Computed values

r²SCAN+D4 gives AsCl5 [Cmm2] a mean atomic volume of 30.3 Å^3/atom.
hybrid DFT (HSE06) gives TlBi₂O₄Cl [P4/mmm, No. 123] a mean atomic volume of 16.7 Å^3/atom.
hybrid DFT (HSE06) gives ZnBe2N2 [R-3m] a ΔHf of -0.61 eV/atom.
r²SCAN+U gives YCrO₃ [Pnma, No. 62] a largest local moment of 2.38 Bohr magnetons, a volume magnetization μ0M of 0.00 T and a ferromagnetic stabilization energy relative to the lowest competing magnetic order of -25 meV per magnetic atom. Measurements on YCrO3 (Pnma) find an ordered moment of 3 μB (orthorhombic perovskite, for Cr, neutron diffraction).
DFT (r2SCAN) predicts that Ru₇B₃ [P6₃mc, No. 186] (nonmagnetic calculation) has a calculated density of 10.84 g/cc, an atomization energy per atom of 6.41 eV/atom and a density of states at the Fermi energy of 0.81 per eV per atom. In experiments on Ru7B3 (P63mc), the density is 10.789 g/cm³ (X-ray).
r²SCAN+rVV10 predicts that YSCl [Pmmn, No. 59] has a calculated density of 3.27 g/cc, a decomposition energy (negative if stable) of 12 meV per atom and an atomization energy per atom of 5.44 eV/atom.
DFT (r2SCAN) predicts that MnSnN₂ [Pna2₁, No. 33] has a calculated Eg of 0.24 eV.
rev-vdW-DF2 predicts that CsNaBaO₂ [P3̄m1, No. 164] has a calculated minimum direct band gap of 1.61 eV.
r²SCAN+D4 gives ZrOSe [P4/nmm] a magnetic moment of 0.00 μ_B/atom.
G0W0@r²SCAN predicts that LiBrO₃ [Pnma, No. 62] has a calculated difference between the direct and fundamental G0W0 band gaps without excitonic effects of 0.15 eV.
DFT (r2SCAN) predicts that antiperovskite PdCu₃N has a ΔHf of 0.05 eV/atom.
DFT (r2SCAN) gives NiPdH₂ [P4/mmm, No. 123] a magnetic moment of 0.00 μ_B/atom.
DFT-PBE predicts that Zr₂PdAu₃Zn₂ [P4/nmm, No. 129] has a mean atomic volume of 17.8 Å^3/atom.
DFT-PBE predicts that LiFeO₂ [P4₁2₁2, No. 92] has a magnetic moment of 0.00 μ_B/atom.
DFT-PBE gives BaRhSF [P4/nmm, No. 129] a ΔHf of -1.92 eV/atom.
DFT (r2SCAN) gives Th₂RuHgPb₂ [P6₃mc, No. 186] a ΔHf of -0.36 eV/atom.
DFT (r2SCAN) predicts that RbOsF₆ [R3̄, No. 148] has a calculated density of 5.10 g/cc, a decomposition energy (negative if stable) of -166 meV per atom and an atomization energy per atom of 4.19 eV/atom.
r²SCAN+rVV10 predicts that CsGa(CN₂)₂ [I4/mcm, No. 140] has a ΔHf of -0.33 eV/atom.
DFT (r2SCAN) gives Sc₅GeSi₂ [Cmcm, No. 63] a magnetic moment of 0.00 μ_B/atom.
hybrid DFT (HSE06) gives cubic double perovskite Ba₂YBiO₆ a calculated minimum direct band gap of 3.86 eV.
DFT (r2SCAN) predicts that CuMnF₄ [I4/mcm, No. 140] has a largest local moment of 4.34 Bohr magnetons, a volume magnetization μ0M of 0.70 T and a ferromagnetic stabilization energy relative to the lowest competing magnetic order of -48 meV per magnetic atom.
DFT (r2SCAN) gives Li2YGe [Fm-3m] a calculated density of 4.32 g/cc, a decomposition energy (negative if stable) of 232 meV per atom, an atomization energy per atom of 3.17 eV/atom and a density of states at the Fermi energy of 0.30 per eV per atom.
hybrid DFT (HSE06) gives Tl₂PtF₆ [Fm3̄m, No. 225] a magnetic moment of 0.00 μ_B/atom.
hybrid DFT (HSE06) predicts that Rb₂PdS₆ [I4/m, No. 87] has a calculated minimum direct band gap of 2.32 eV.
r²SCAN+U predicts that Ba₂CoPtO₆ [C2/m, No. 12] has a ΔHf of -1.88 eV/atom.
PBEsol+DMFT at 600 K gives Sr₂FeRuO₆ [P1̄, No. 2] (double counting: following, kelvin: 600) a proportion of states on the magnetic ions at that gap's poorer edge of 9 %.
DFT (LDA) predicts that Cs2AgPtCl5 [P4/mmm] has a calculated density of 5.11 g/cc.
DFT (r2SCAN) predicts that K₂O [Pnma, No. 62] has a calculated density of 2.64 g/cc, a decomposition energy (negative if stable) of 28 meV per atom and an atomization energy per atom of 2.65 eV/atom. In experiments on K2O (Fm-3m), the cohesive energy is 2.73 eV per atom (atomization enthalpy at 298 K, from measured heats, thermochemical cycle). In experiments on K2O (cubic, Fm-3m), the density is 2.32 g/cm³ (298 K).
DFT (r2SCAN) predicts that CaAuSn [F-43m] has a mean atomic volume of 26.0 Å^3/atom. When CaAuSn (Pnma) is measured, the volume is 23.54 Å³/atom (diffraction).
DFT-PBE gives La₃V₄O₁₂ [Pmmm, No. 47] a ΔHf of -2.86 eV/atom.
DFT (r2SCAN) gives MgNi₂O₄ [Imma, No. 74] a ΔHf of -1.64 eV/atom.
DFT (r2SCAN) gives CaI₂O₈ [P1̄, No. 2] a calculated density of 4.78 g/cc, a decomposition energy (negative if stable) of 196 meV per atom and an atomization energy per atom of 3.21 eV/atom.